First-principles data

ordered Mg0.5Cd0.25Zn0.25O (I-42m) | PET-OMAD-S+D3(BJ) (machine-learned potential) | VRH shear modulus G 33.88 GPa | Young's modulus E in the Hill approximation 93.22 GPa | second-order elastic constant C11 154.4 GPa | second-order elastic constant C12 113.5 GPa | second-order elastic constant C13 113.8 GPa | second-order elastic constant C33 137.3 GPa
magnesium aluminum oxide (MgAl2O4) (Cmcm), -0.5% uniaxial strain along [001] | r2SCAN meta-GGA | length of lattice vector a 2.778 Å | unit-cell parameter b 9.182 Å | lattice parameter c 9.325 Å | density 3.973 g/cm3 | mean nearest-neighbor separation 1.897 Å | distance from magnesium to the closest atom in its first coordination shell 2.016 Å; vs measured: MgAl2O4 (Cmcm): a = 2.798, b = 9.253, c = 9.446 Å (single crystal, single-crystal X-ray diffraction, on the paper's own axes); unstrained MgAl2O4 (spinel, Fd-3m): density = 3.55 g/cm³ (specific gravity of mineral)
KNaAl2Po3Te (C2) | HSE06 hybrid DFT | average volume per atom 32.8 Å3/atom
Cs2YbCl4 (I4/mmm), +1.5% biaxial strain in the (001) plane, other dimensions held | r2SCAN meta-GGA | strain energy 2.545 meV atom⁻¹ | average in-plane stress (tensile positive) 0.727 GPa
AlGaS2F2 (Pm) | HSE06+D3 | average volume per atom 19.4 Å3/atom
half-Heusler TiPtGe (F-43m), +3% biaxial strain in the (110) plane | HSE06 hybrid DFT | computed band gap 1.31 eV
Zn5AuCu2 (I4/mmm) | WC | DOS within ~0.2 eV of EF 0.232 states/eV per atom
CaGe2Br6 (R-3m) | r2SCAN meta-GGA | computed smallest direct gap 2.640 eV